tetragonal ordered SnHf<sub>0.5</sub>Zr<sub>0.5</sub>O<sub>3</sub> (P4/mmm, #123) by r2SCAN -> computed band gap 2.11 eV
anatase TiO2 (I41/amd), -2.25% uniaxial strain along [001], other dimensions held by GFN1-xTB (tight binding) (remark: without LO-TO splitting) -> highest zone-center phonon 546 cm⁻¹; vs observed: unstrained TiO2 (anatase, I41/amd): highest zone-centre phonon = 639 cm⁻¹ (powder, Raman)
orthorhombic N3 Nb1 Ti2 (Pmmm, #47) by rSCAN -> density of states within about 0.4 eV of the Fermi level 0.430 states/eV per atom
L12 MnPt<sub>3</sub> (Pm-3m, #221) by PBEsol -> magnetic moment 1.06 μB per atom; vs observed: saturation moment per atom = 1.03 μB (Cu3Au type, 77 K)
hexagonal Ag1 K5 Te3 (P-62m, #189) by PET-MAD-S 1.6 (machine-learned potential) -> volume 43.8 Å³ per atom
trigonal C1 Si3 (P3m1, #156), +1% biaxial strain in the (0001) plane by r2SCAN -> computed band gap 0.00 eV
alpha-Si<sub>3</sub>N<sub>4</sub>, +2.4% biaxial strain in the (0001) plane, other dimensions held by vdW-DF-cx -> electron effective mass 0.73 electron masses; vs observed: Si3N4 (amorphous): electron mass = 0.5 m_e (film, approximate value)
triclinic Co5 Hf1 La3 O14 (P1, #1) by r2SCAN -> computed gap between filled and empty bands at the mesh's k-points, which can be wider than the band gap (0 if under 0.1 eV) 0.42 eV
monoclinic Ca2 Eu2 Ge4 In3 (C2/m, #12) by PBE+U -> volume 25.9 Å³ per atom
orthorhombic ordered SnHf<sub>0.5</sub>Ti<sub>0.5</sub>O<sub>3</sub> (Amm2, #38), on the lattice of Pb2HfTiO6 by r2SCAN (remark: doubtful) -> electron effective mass 1.13 electron masses
rhombohedral ordered PbSe<sub>0.25</sub>Te<sub>0.75</sub> (R3m, #160) by TPSS -> electron effective mass 0.33 electron masses
trigonal Be1 Se2 Zn1 (P3m1, #156) by PET-OMat-S (machine-learned potential) -> formation energy -0.71 eV per atom
tetragonal ordered InP<sub>0.25</sub>As<sub>0.75</sub> (P-4m2, #115) by PBEsol -> volume 27.3 Å³ per atom
trigonal ordered CuTe<sub>0.5</sub>Se<sub>0.5</sub> (P3m1, #156) by PBE -> computed band gap 0.00 eV
ordered MoS<sub>0.5</sub>Se<sub>1.5</sub>, 2D sheet by PBEsol -> computed band gap 1.60 eV
layered hexagonal AlN (P63/mmc) by HSE06@PBE -> computed smallest direct gap 4.510 eV; vs observed: AlN (F-43m): smallest direct gap = 5.93 eV (film, spectroscopic ellipsometry)